DFT results

Compound & Space group & System & experiment & Method & Mean atomic volume [Å³/atom] \\
\hline
NaCl-type plutonium monoarsenide & - & - & - & r²SCAN & 26 \\
Fe$_{2}$Sr$_{2}$NaN$_{3}$ & C2/c & uniaxially strained by -3% along [100] & - & GGA-PBEsol & 15 \\
GeSnO$_{3}$ & Pm$\bar{3}$m & - & - & MACE-MPA-0 (machine-learned potential) & 13 \\
magnesium metaphosphate (MgP$_{2}$O$_{6}$) & P$\bar{3}$1m & - & - & HSE & 9 \\
B2 TiRh & - & - & TiRh (P4/mmm): volume = 14.95 Å³/atom (diffraction) & TM & 15 \\
Cu$_{2}$SiS$_{2}$Te & Imm2 & - & - & PET-OMAD-S (machine-learned potential) & 20 \\
Ga$_{2}$In & I4/mmm & uniaxially strained by +2% along [100] & - & GGA-PBEsol & 20 \\
AlNi$_{4}$Y$_{2}$Ge$_{3}$ & P$\bar{4}$m2 & - & - & r²SCAN & 16 \\
Ti4NbW3Cu4 & Amm2 & - & - & MACE-MPA-0 (machine-learned potential) & 15 \\
Sn$_{2}$VHfS$_{8}$ & P3m1 & - & - & rev-vdW-DF2 & 21 \\
C6H14N4O4S2 & P-1 & - & volume = 10.37 Å³/atom (100 K, diffraction) & HSE06+D3 & 10 \\
Ga$_{7}$P$_{2}$Bi$_{2}$Sb$_{3}$ & R3m & - & - & GGA-PBEsol & 27 \\
SnPt$_{6}$Ta & P4/mmm & -4.5% biaxial strain parallel to (001) & - & GGA-PBEsol & 15 \\
InAu$_{2}$Ti$_{3}$ & P4/mmm & at 8 GPa & - & PET-OMat-S (machine-learned potential) & 17 \\
MgCd$_{5}$S$_{3}$Se$_{3}$ & P3m1 & - & - & r²SCAN & 27 \\
Bi$_{3}$ScSb$_{2}$Te$_{9}$ & P3m1 & uniaxially strained by +0.5% along [11$\bar{2}$0] & - & r²SCAN+D3(BJ) & 33 \\
Sc$_{4}$N$_{2}$Te$_{3}$ & Pnma & uniaxially strained by -3% along [100] & - & GGA-PBEsol & 22 \\
In$_{2}$CS & I$\bar{4}$2d & - & - & DFT-LDA & 20 \\
Ag$_{4}$Pd$_{3}$Mn & Immm & spin-restricted & - & r²SCAN & 16 \\
In$_{2}$Ge$_{2}$S$_{7}$ & Fd$\bar{3}$m & at 6 GPa & - & SOGGA & 19 \\
Ir$_{3}$CoLa$_{2}$B$_{4}$C$_{2}$ & C222 & - & - & r²SCAN & 13 \\
WMo$_{3}$O$_{12}$ & Cm & - & - & r²SCAN+rVV10 & 12 \\
GaAl$_{3}$In$_{6}$P$_{10}$ & Pm & -4.5% biaxial strain parallel to (100) & - & GGA-PBEsol & 22 \\
IrTa$_{9}$ & C2/m & uniaxially strained by +1% along [010] & - & SevenNet-l3i5 (machine-learned potential) & 18 \\
Ni$_{3}$Co$_{5}$Pt$_{2}$ & P3m1 & at 20 GPa & - & BEEF-vdW & 11 \\
Ag$_{5}$Zr & P4/mmm & - & - & TPSS & 18 \\
TiZr2C2 & Immm & +3% biaxial strain in the (001) plane & - & r²SCAN & 15 \\
AlNaSe$_{2}$ & I4/mcm & - & AlNaSe2 (C2/c): volume = 24.88 Å³/atom (diffraction) & PET-MAD-S 1.6 (machine-learned potential) & 23 \\
Ni$_{6}$PtCoSi$_{8}$ & Pm & -3% biaxial strain parallel to (001) & - & r²SCAN & 12 \\
ScAgSe2 & P-3m1 & +1.5% biaxial strain in the (10-10) plane & - & HSE & 22 \\
LaPdCuCd & R3m & - & - & HISS+SOC & 22 \\
Al$_{5}$NiPtRu$_{3}$ & P4mm & - & - & r²SCAN+rVV10 & 13 \\